Calculated properties

Crystal & Symmetry & Theory & Result & expt. \\
\hline
silicon disulfide(100) surface & #14 & r2SCAN+rVV10 & γ$_{surf}$ 0.12 J m-2 & - \\
K2Si4O9 & P63/m & HSE06 & atomic volume 12.1 Å3/atom & volume = 12.00 Å³/atom (diffraction) \\